DFT results

NaAgCl2 (P3m1) was studied in PBE, where its calculated largest E<sub>g</sub> near the Fermi energy equals 1.967 eV and its calculated highest occupied to lowest unoccupied eigenvalue gap equals 1.967 eV.
delta-iron monoselenide was studied in PBE, where its density of states N(E) averaged over approximately E<sub>F</sub> ± 0.4 eV equals 1.125 states/eV per atom, its spin polarization near the Fermi level equals -43.74 % and its largest atomic spin magnetic moment equals 2.287 Bohr magnetons.
Al<sub>3</sub>GaAs<sub>4</sub> (P-43m) was studied in PBE, where its E<sub>form</sub> equals -0.45 eV/atom.
Within r2SCAN, Ta substituting for Nb in NbWS3Te (P3m1) (1 in 4) (remark: doubtful: it includes the strain energy of another functional's geometry) is found to have a ΔE<sub>sub</sub> of 0.20 eV.
Within PBE+D3(BJ), a sheet of LiC12 (P6/mmm) (2 layers) is found to have a work function φ of 3.27 eV.
Within PET-OMAD-S+D3(BJ) (machine-learned potential), the (010) surface of Si2N2O (Cmc21) (11.1 Å film) is found to have a surface energy γ of 2.40 J m-2.
Li<sub>4</sub>Mg<sub>2</sub>AuGa (R3m) was studied in SevenNet-l3i5 (machine-learned potential), where its E<sub>form</sub> equals -0.34 eV/atom.
Within r²SCAN+D3(BJ), a sheet of SnSSe (Cm) (2 layers) is found to have a cleavage energy E<sub>cl</sub> of 0.30 J m-2.
Within PBE, L21 MnAu<sub>2</sub>Al is found to have a density of states N(E) averaged over approximately E<sub>F</sub> ± 0.2 eV of 0.406 states/eV per atom, a mean Fermi speed of 7.989 10⁵ m/s, a spin polarization near the Fermi level of -28.16 % and a largest atomic spin magnetic moment of 3.815 Bohr magnetons.
A (010)-oriented surface of GaAl<sub>3</sub>N<sub>4</sub> (Cm) (film 4.7 angstroms in thickness) was studied in HSE06@PBE, where its calculated lowest direct band-gap energy E<sub>dir</sub> equals 3.069 eV. Experimentally, Al0.75Ga0.25N (alloy, wurtzite, P63mc) has a band gap of 5.25 eV (film, 300 K, deep-UV photoluminescence).
In<sub>4</sub>Ga<sub>2</sub>P<sub>3</sub>Sb<sub>3</sub> (Cm) was studied in MACE-MPA-0 (machine-learned potential), where its E<sub>form</sub> equals -0.18 eV/atom.
PbHgSe2 (R3m) was studied in r²SCAN+D3(BJ), where its mean atomic volume equals 32.7 A^3/atom.
Within SCAN, Sr<sub>2</sub>Pd<sub>3</sub>AuGe<sub>4</sub> (C222) (remark: doubtful: it includes the strain energy of another functional's geometry) is found to have an E<sub>form</sub> of -0.77 eV/atom.
A (11-20)-oriented surface of Sn<sub>2</sub>SeTe (R-3m) (film 8.7 angstroms in thickness) was studied in PBE (remark: doubtful: it includes the strain energy of another functional's geometry), where its surface energy γ equals 0.19 J m-2.
Within PBE+D3(BJ), a (11-20)-oriented surface of CaSrF<sub>4</sub> (R-3m) (film 7.9 angstroms in thickness) is found to have an ionisation energy of 6.25 eV.
GaAl<sub>2</sub>N<sub>3</sub> (Cmc2<sub>1</sub>) was studied in r2SCAN, where its E<sub>form</sub> equals -1.30 eV/atom.